According to GGA-PBE, ordered Hf₀.₇₅Zr₀.₂₅N [Cmmm] has a volume of 12 Å³/atom. At the rSCAN level, 2H-SiC [P6₃mc] shows a volume of 10 Å³/atom. Experimentally, it has a volume of 10.34 Å³/atom (diffraction).